DFT results

Q: What does GGA-PBEsol give for In2Sc5TiAg4 [I4/mmm]?
A: The net magnetization is 0.15 Bohr magnetons per atom.

Q: What does WC give for Ca2Ag3 [P-3m1] (remark: without LO-TO splitting)?
A: The highest Γ-point phonon frequency is 194 cm-1.

Q: What does HSEsol give for Al5PAs3Sb [Imm2]?
A: The computed Eg^dir is 1.737 eV.

Q: What does HSE06 hybrid DFT give for A15 V3Pt [Pm-3n] (+2.4% biaxial strain in the (001) plane, other dimensions held)?
A: The minimum optical phonon frequency ω_min at the Γ point (imaginary modes negative) is 105.6 cm-1.

Task: estimate the r2SCAN+D3(BJ) result for CaCu2InS4 [I-42m].
Answer: E_form -0.96 eV atom⁻¹

Task: estimate the MS0 result for In2GeS [R-3m].
Answer: computed band gap 0.00 eV

As measured, LaAlGe (I41md) has a highest zone-centre phonon of 353 cm⁻¹ (body-centred tetragonal, single crystal, 300 K, polarised Raman).
Task: estimate the r2SCAN meta-GGA result for LaAlGe [I41md] (remark: without LO-TO splitting).
Answer: highest Γ-point phonon frequency 353 cm-1

Task: estimate the r2SCAN meta-GGA result for Y2Ir2In [Immm] (-1.5% biaxial strain in the (100) plane) (remark: without LO-TO splitting).
Answer: highest Γ-point phonon frequency 193 cm-1

Task: estimate the GGA-PBEsol result for Sn3Se2Te [P21/m].
Answer: computed band gap 0.00 eV

Q: What does r2SCAN meta-GGA give for Ca2Cu4Te3Se [Cm] (at 1.5 GPa) (remark: without LO-TO splitting)?
A: The highest Γ-point phonon frequency is 211 cm-1.

In the lab, CdGeP2 (I-42d) shows a volume of 22.15 Å³/atom (diffraction).
Q: What does MACE-MPA-0 (machine-learned potential) give for CdGeP2 chalcopyrite?
A: The V/N is 23.2 Å^3/atom.

Q: What does MACE-MPA-0 (machine-learned potential) give for Zn4Si [I4/m]?
A: The elastic stiffness c11 is 86.31 GPa, the elastic stiffness c12 is 72.63 GPa, the elastic stiffness c13 is 60.53 GPa, the elastic stiffness c33 is 96.37 GPa and the elastic stiffness c44 is -11.88 GPa.

Task: estimate the MACE-MPA-0 (machine-learned potential) result for Ba2BiNbO6 [C2/m] (remark: without LO-TO splitting).
Answer: highest Γ-point phonon frequency 704 cm-1

Q: What does vdW-DF3-opt1 give for ordered WSi0.75Ge1.25 [Imm2]?
A: The density of states N(E) averaged over approximately EF ± 0.4 eV is 0.221 states/eV per atom and the formation energy referenced to the I4/mmm phases of WSi2 and WGe2 is 19.13 meV per atom.

Task: estimate the GGA-PBEsol result for GaAlB3N5 [R3m] (pressure: 10 GPa).
Answer: V/N 7.6 Å^3/atom

Q: What does AM05 give for VAgZn2 [P4/mmm]?
A: The density of states N(E) averaged over approximately EF ± 0.2 eV is 0.575 states/eV per atom and the Fermi velocity averaged over the Fermi surface is 4.131 10⁵ m/s.

Q: What does r2SCAN meta-GGA give for AuSbO4 [I-4]?
A: The average electron effective mass is 0.49 m_0.

Q: What does mBEEF give for HfNi2P2 [P-3m1] (at the lattice parameters of TaNi2P2)?
A: The density of states N(E) averaged over approximately EF ± 0.2 eV is 0.668 states/eV per atom.

Q: What does WC give for Y2RuZn [P4/mmm]?
A: The density of states N(E) averaged over approximately EF ± 0.2 eV is 0.694 states/eV per atom.

Task: estimate the rVV10 result for CdSbBr [P21/m].
Answer: bulk modulus B 24 GPa

Q: What does PET-OMat-S (machine-learned potential) give for Ca2ZnNAs [P21/m]?
A: The V/N is 20.0 Å^3/atom.

Task: estimate the SevenNet-l3i5 (machine-learned potential) result for Li2CaOS [P4/mmm].
Answer: minimum optical phonon frequency ω_min at the Γ point (imaginary modes negative) -112.1 cm-1

Q: What does LDA+SOC give for ZrZnPb2 [P4/mmm] (pressure: 1.5 GPa)?
A: The computed band gap is 0.00 eV.

Q: What does r2SCAN meta-GGA give for Pd2AuIn [P4/mmm]?
A: The V/N is 16.6 Å^3/atom.

Q: What does GGA-PBEsol give for Mn4CoPd [P4/mmm] (remark: doubtful)?
A: The ρ is 8.736 g/cm³, the average nearest-neighbor distance is 2.469 Å, the lattice constant a is 2.959 Å, the c lattice constant is 8.357 Å and the average distance from the Mn site to the atoms in its nearest-neighbour shell is 2.664 Å.

Q: What does DD-RSH-CAM give for RbKAgP [P21/m]?
A: The computed band gap is 2.29 eV.

Task: estimate the r2SCAN meta-GGA result for In2GaTe3 [P-3m1] (-1% biaxial strain in the (0001) plane).
Answer: V/N 28.4 Å^3/atom

Q: What does optPBE-vdW give for InGa3BP5 [R3m] (remark: doubtful: the gap is so narrow that the bands may be inverted)?
A: The hole effective mass mh* harmonically averaged over directions is 0.248 m_0.

Q: What does r2SCAN meta-GGA give for YTiB4 [Immm] (at the lattice parameters of YZrB4)?
A: The average nearest-neighbor distance is 2.107 Å and the Ti-site bond length averaged over the 12 nearest neighbours is 2.623 Å.

Q: What does r2SCAN meta-GGA give for Sc2LaBiO6 [Cc]?
A: The isotropic shear modulus μ (Hill approximation) is 66.89 GPa, the polycrystalline Young's modulus (Hill) is 168.5 GPa, the highest Γ-point phonon frequency of the simulation cell is 689.4 cm-1, the formation energy referenced to the Cc phases of ScBiO3 and ScLaO3 is 13.15 meV per atom, the νH is 0.260 and the longitudinal sound velocity vl (polycrystalline) is 5.629 km s⁻¹.

Q: What does SCAN give for Y2Sc2AlN5 [Immm] (remark: doubtful: it includes the strain energy of another functional's geometry)?
A: The E_form is -1.80 eV atom⁻¹.

Task: estimate the HSE06 hybrid DFT result for CaHfCu4Al2 [P-6m2].
Answer: V/N 17.0 Å^3/atom